Compound; Space group; System; Functional; Remark; Result; experimental value
Co4Ni2Pt3; C2/m; -; r2SCAN meta-GGA; -; "D(E) averaged from about 0.4 eV below to about 0.4 eV above EF 0.834 states/eV per atom; degree of spin polarisation around EF -63.36 %; largest local spin magnetic moment μ_spin 2.085 μB; mixing enthalpy with respect to P-3m1 Ni₂Pt and P-3m1 Co₂Pt -14.20 meV/atom"; -
InHf₅; P-62m, no. 189; -; DFT (PBEsol); -; "softest optical mode frequency at q = 0 (negative if unstable) 76.19 cm⁻¹; phonon contribution to the basal-plane electrical resistivity at 300 K 98.02 uOhm cm; phonon-limited electrical resistivity ρc at 300 K 68.94 uOhm cm; λep 0.598; conduction-electron mean free path at 300 K 2.750 nm"; -
Si2SeS2; Cc; -; N12; -; ΔHf -0.3 eV/atom; -
BaSrZnF6; Imm2; -; r²SCAN+rVV10; doubtful: it includes the strain energy of another functional's geometry; ΔHf -3.6 eV/atom; -
ordered Be₂Ge₀.₅Sn₀.₅; R-3m, no. 166; -; PET-OMAD-S (machine-learned potential); -; ΔHf 0.4 eV/atom; -
V4CrFe; P4/mmm; -; DFT (PBEsol); -; volume 12 Å^3/atom; -
Sc₃Te₂Se; P-3m1, no. 164; -; r2SCAN meta-GGA; without LO-TO splitting; maximum zone-center phonon frequency (no LO-TO splitting) 235 cm⁻¹; -
SbP₃O₄F₄; P1, no. 1; -; rVV10; -; bulk modulus B0 18 GPa; -
Ni₂SrSi₂N; I4/mmm, no. 139; +1% axial strain in the [100] direction; HSE06 hybrid DFT; -; softest optical mode frequency at q = 0 (negative if unstable) 137.9 cm⁻¹; -
NbBiO₄; Cmc2₁, no. 36; biaxial ε∥ = -1%, (001) plane; PET-OMAD-S (machine-learned potential); -; "energy relative to the unstrained structure 1.969 meV/atom; mean in-plane stress σ∥ (positive = tensile) -2.293 GPa"; -
Ta₂CaBa₃O₉; P-3m1, no. 164; -; rVV10; -; volume 15 Å^3/atom; -
AlGa₂PTe₃; Cm, no. 8; -; PBEsol0; -; computed Eg^dir 1.401 eV; -
AlNiIrTa; R3m, no. 160; -; HISS; -; computed band gap 0.0 eV; -
CsH₂As; Amm2, no. 38; -; HSE06 hybrid DFT; -; computed band gap 2.3 eV; -
Sn3PO4F3; P1; on the lattice of Ge3PO4F3; DFT (PBEsol); doubtful; computed Eg^dir 3.664 eV; unstrained Sn3PO4F3 (R3): band gap 4.31 eV (powder, 295 K, diffuse reflectance)
Ga₂Mg₂S₂Se₃; P-3m1, no. 164; -; rVV10; -; ΔHf -1.0 eV/atom; -
AlB₃P₃As; Pm, no. 6; -; WC; -; hole conductivity effective mass (directional harmonic mean) 0.357 m₀; -
AuPdLaCa; Amm2, no. 38; at the lattice parameters of CaLaPdCu; r2SCAN meta-GGA; -; "average nearest-neighbor distance ⟨dNN⟩ 2.957 angstrom; ⟨d⟩ from the Au site to its 9 NNs 3.041 angstrom"; -
Sc3ZnAl2; P4/mmm; -3% biaxial strain in the (110) plane; DFT (PBEsol); without LO-TO splitting; maximum zone-center phonon frequency (no LO-TO splitting) 323 cm⁻¹; -
ScRbTe₂; R-3m, no. 166; -; DFT (PBEsol); -; softest optical mode frequency at q = 0 (negative if unstable) 67.88 cm⁻¹; -
VFe3Se4; P-43m; -; DFT (PBEsol); -; ΔHf -0.3 eV/atom; -
CaCs₂O₂; P-3m1, no. 164; -; DFT (PBEsol); -; CBM effective mass 0.44 m₀; -
CsK3Au2P2; Pm; -; DFT (PBEsol); -; CBM effective mass 0.33 m₀; -
VSb2; I4/mcm; -3% biaxial strain in the (110) plane; PBEsol+DMFT; -; "largest local d moment surviving at long times in the paramagnet 0.376 μB; largest instantaneous d-shell magnetic moment 1.900 μB; quasiparticle mass enhancement factor m*/mb 1.318"; -
Mg2BeHgZn2S6; C2; -; optPBE-vdW; -; hole conductivity effective mass (directional harmonic mean) 0.585 m₀; -
VBaF₆; R-3m, no. 166; -; WC; -; volume 14 Å^3/atom; -
SnZr₃; P6₃/mmc, no. 194; -; DFT (PBEsol); -; softest optical mode frequency at q = 0 (negative if unstable) 43.40 cm⁻¹; -
ZnHgSe2; Cm; +2% uniaxial strain along [001], other dimensions held; r2SCAN meta-GGA; -; softest optical mode frequency at q = 0 (negative if unstable) 18.41 cm⁻¹; -
ordered CdBeS₁.₅Se₀.₅; R3m, no. 160; -; r2SCAN meta-GGA; -; "softest optical mode frequency at q = 0 (negative if unstable) 31.94 cm⁻¹; average high-frequency dielectric constant 5.454; n_avg (long-wavelength limit, mean over directions) 2.335; ne − no 0.088"; -
Al₃Mo₄Ti; I4/mmm, no. 139; -; EAM (force field); doubtful: the cell is unstable against strain in DFT; "c44 42.21 GPa; VRH Poisson's ratio 0.377"; -
FeCo₄Sc₅; P4/mmm, no. 123; -; r²SCAN+rVV10; -; ΔHf -0.2 eV/atom; -
TaGe; P-6m2; -; SCAN; -; "D(E) averaged from about 0.2 eV below to about 0.2 eV above EF 0.402 states/eV per atom; mean magnitude of the group velocity on the Fermi surface 6.771 10⁵ m/s"; -